| Formula | Space group | Case | Theory | Remark | Result | measured |
|---|---|---|---|---|---|---|
| cubic diamond (C) | - | (1 1 1) slab, 10.3 Å film, hydrogen-capped | PW91 | - | excess energy per unit surface area vs. the bulk and free H₂ molecules -1.033 J/m^2 | - |
| trigonal Ta₂W₂CN₃ (112̄0) | P3m1 | 7.3 Å film | MACE-MPA-0 (machine-learned potential) | - | surface formation energy 2.19 J/m^2 | - |
| SbScSe2Te | R3m | sheet, 1 layer | PBE+D3(BJ) | - | energy of cleavage 0.49 J/m^2 | - |
| rhombohedral ordered Ge₀.₅Si₂.₅C (112̄0) | R3m | 8.2 Å film | PBE+D3(BJ) | - | electron work function 4.65 eV | - |
| cubic ordered Ba₀.₂₅Sr₀.₇₅Te | Pm3̄m | - | GGA-PBEsol | - | volume 37.7 Å³/atom | - |
| CoCu | P-6m2 | (11-20) surface, 6.2 Å film | optB86b-vdW | - | calculated E_gap 0.00 eV | - |
| cubic SmCd | Pm3̄m | - | GGA-PBE | - | volume 29.8 Å³/atom | volume = 27.44 Å³/atom (diffraction) |
| AgAl5 | C2/m | (100) surface, 7.1 Å film | EAM (force field) | - | surface formation energy 0.98 J/m^2 | - |
| B20 CoSi (0 0 1) | - | 8.8 Å film | GGA-PBEsol | - | electron work function 4.58 eV | CoSi (P213): work function = 4.87 eV (polycrystal) |
| trigonal ScGe₂SbTe₅ | P3m1 | Cl_Te (next to 6 Ge), 5% Cl | HSE | doubtful | M_tot per cell 0.494 μ_B; max. atomic spin moment m_s 0.037 μ_B | - |
| orthorhombic WTe₂ | Pmn2₁ | - | LDA | doubtful: it includes the strain energy of another functional's geometry | formation energy per atom -0.12 eV atom⁻¹ | formation enthalpy = -38 kJ/mol (single crystal, 298.15 K, fluorine combustion calorimetry) |
| fluorite-type TiH₂ | - | Cᵢ×, 48-atom cell | GGA-PBEsol | - | density of states N(E) averaged over approximately E_F ± 0.4 eV 0.450 states/eV per atom | - |
| rutile SnO2 | P42/mnm | Ge substituting for Sn, 1 in 8 | GGA-PBEsol | - | calculated width of the largest electronic gap close to E_F 0.858 eV; calculated E_gap (HOMO-LUMO) 0.858 eV | undoped SnO2 (rutile, P42/mnm): band gap = 3.5 eV |
| Ta2PdS6 | C2/m | sheet, 2 layers | rev-vdW-DF2 | - | electron work function 5.68 eV | - |
| γ-GaSe | R3m | nanosheet, 3 layers | r²SCAN+rVV10 | doubtful | E_vac − E_CBM 3.93 eV | GaSe (phase not stated): electron affinity = 3.35 eV |
| CsI3 | Pnma | - | GGA-PBE | - | volume 53.4 Å³/atom | volume = 47.45 Å³/atom (diffraction) |